When CaCo2 [P63/mmc] is calculated with PBE, the volume is 16 Å³ per atom.
We ran r2SCAN+U+rVV10 on triclinic VI3 (vanadium triiodide) [P-1, No. 2] and found that its volume is 35 Å³ per atom.
We ran r2SCAN on orthorhombic As2 Si1 Ti5 [Amm2, No. 38] and found that its volume is 16 Å³ per atom.
We ran r2SCAN+U+rVV10 on triclinic Br6 Li1 Mn1 Ru1 [P-1, No. 2] and found that its volume is 25 Å³ per atom.
When tetragonal K2 Mn1 Ni1 O4 [I-4, No. 82] is calculated with r2SCAN, the volume is 15 Å³ per atom.
We ran r2SCANh on tetragonal Al2 Cu1 N4 Nb1 [I-4, No. 82] and found that its volume is 11 Å³ per atom.
When monoclinic Ca2 Mn1 O6 Sb1 [P2_1/c, No. 14] is calculated with r2SCAN, the volume is 12 Å³ per atom.
When rhombohedral Co2 Na1 O6 Ru1 [R-3, No. 148] is calculated with r2SCAN+rVV10, the volume is 12 Å³ per atom.
When 3R-Ta2CS2 [R-3m] is calculated with PBE, the volume is 18 Å³ per atom.
When tetragonal Cr3 F2 O4 [P4_2/mnm, No. 136] is calculated with r2SCAN+rVV10, the volume is 10 Å³ per atom.
When rhombohedral As2 Li4 Yb1 [R-3m, No. 166] is calculated with r2SCAN, the volume is 18 Å³ per atom.
When tetragonal SrHCl (strontium hydride chloride) [P4/nmm, No. 129] is calculated with r2SCAN+rVV10, the volume is 19 Å³ per atom. Measurements on it find a volume of 19.50 Å³/atom (diffraction).
When tetragonal Al3 B1 O16 P4 [I-4, No. 82] is calculated with r2SCAN, the volume is 14 Å³ per atom.
We ran r2SCAN on cubic Al1 F1 Li6 Mo1 O7 [F-43m, No. 216] and found that its volume is 8 Å³ per atom.
When Na2Li2P2S6 [C2/m] is calculated with r2SCAN, the volume is 21 Å³ per atom.
We ran r2SCAN on orthorhombic Au1 Bi1 Rb2 [Cmcm, No. 63] and found that its volume is 40 Å³ per atom.